First-principles data

When TiSn2SiO8 [P-1] (fixed TiSn2GeO8 cell) is calculated with hybrid DFT (HSE06), the calculated minimum direct band gap is 3.581 eV. We ran DFT (r2SCAN) on ordered Cd0.5Hg0.5S [Cm] (-1% uniaxial strain parallel to [100]) and found that its electron effective mass is 0.08 m_e. When AgAu2 [Cmcm] (under biaxial strain of +1% in the (001) plane) is calculated with EAM (force field), the strain-induced change in total energy is 0.858 meV atom⁻¹ and the direction-averaged in-plane stress σ_ip (positive for tension) is 0.794 GPa. When Mo3VS4Se4 [P3m1] (-0.5% biaxial strain in the (0001) plane) is calculated with PBE+D3(BJ), the magnetic moment is 0.1 μB per atom. When Fe3Ag2Co3Ga2 [P4mm] is calculated with RPBE (remark: doubtful: it includes the strain energy of another functional's geometry), the formation energy from the elements is 0.0 eV atom⁻¹. We ran DFT-PBEsol on double perovskite Cs2CuBiCl6 [Fm-3m] (at 8 GPa) and found that its minimum optical phonon frequency ω_min at the Γ point (imaginary modes negative) is 36.30 1/cm. We ran DFT-PBEsol on K3Na2Cl5 [Immm] (+1% uniaxial strain along [010]) and found that its maximum first-shell bond length around chlorine is 3.116 Å and its average strain perpendicular to the loading direction is -0.129 %. Experimentally, unstrained AlN (P63mc) has a volume of 10.43 Å³/atom (diffraction). We ran DFT-PBEsol on wurtzite AlN [P63mc] (+2.4% biaxial strain in the (11-20) plane) and found that its V/N is 11 Å^3/atom. We ran DFT (LDA) on Sc4InAlN6 [C2/m] (remark: doubtful: it includes the strain energy of another functional's geometry) and found that its formation energy from the elements is -1.7 eV atom⁻¹. We ran DFT (LDA) on β-Sn3N4 [P63/m] and found that its formation energy from the elements is 0.0 eV atom⁻¹. We ran PET-OMAD-S (machine-learned potential) on LN-type ZnTiO3 (ε = +1.5% along [1-100], all other strain components zero) and found that its strain-induced change in total energy is 2.171 meV atom⁻¹ and its uniaxial stress (+ tensile, − compressive) is 4.471 GPa. We ran DFT-PBEsol on SrAlSn [P6_3/mmc] and found that its bulk elastic modulus is 43 GPa. We ran CHGNet 0.3.0 (machine-learned potential) on ordered YScAl0.5In1.5N4 [P2] (+0.75% uniaxial strain parallel to [001]) and found that its strain-induced change in total energy is 0.352 meV atom⁻¹ and its uniaxial stress (+ tensile, − compressive) is 1.119 GPa. We ran LAK on BaPt5 [P6/mmm] and found that its V/N is 20 Å^3/atom. We ran PBE+D4 on gray As [R-3m] (+1.2% uniaxial strain parallel to [1-100]) and found that its minimum optical phonon frequency ω_min at the Γ point (imaginary modes negative) is 152.2 1/cm. We ran GFN1-xTB (tight binding) on 2H-InAs (+1% (11-20) biaxial strain, out-of-plane dimension fixed) and found that its minimum optical phonon frequency ω_min at the Γ point (imaginary modes negative) is 21.31 1/cm. We ran DFT-PBE on SrCeCuO4 [I4mm] (at 5 GPa) (remark: doubtful) and found that its mean density of states in a window of roughly ±0.2 eV centred on E_F is 0.518 states/eV per atom. We ran DFT-PBE on ordered Cd0.25Hg0.5Zn0.25Te [Pmm2] (+2.4% uniaxial strain parallel to [001]) and found that its V/N is 35 Å^3/atom. We ran rev-vdW-DF2 on MoO2Br2 [Cc] (strained +3% in shear between [001] and [010]) and found that its average nearest-neighbor distance is 2.038 Å, its shortest Mo–neighbor distance in the first coordination shell is 1.741 Å and its maximum first-shell bond length around molybdenum is 1.765 Å. When Al2PAs [Pmn21] is calculated with PBE0, the calculated band gap is 2.8 eV. When Ti [Fm-3m] (under biaxial strain of -1.5% in the (110) plane) is calculated with DFT-PBEsol, the mean density of states in a window of roughly ±0.2 eV centred on E_F is 1.611 states/eV per atom, the average band velocity magnitude at E_F is 3.647 10⁵ m/s, the strain-induced change in total energy is 4.857 meV atom⁻¹ and the direction-averaged in-plane stress σ_ip (positive for tension) is -2.777 GPa. We ran rev-vdW-DF2 on ordered SnS0.5Se0.5 [Amm2] and found that its maximum first-shell bond length around selenium is 2.966 Å. When Ca2Ni9O13 [C2/m] is calculated with PBE+U, the magnetic moment is 0.6 μB per atom. In experiments on unstrained PbF2 (phase not stated), the static permittivity is 26.3 (298 K). When orthorhombic PbF2 (under biaxial strain of -1% in the (010) plane) is calculated with DFT-PBEsol, the low-frequency dielectric constant is 38.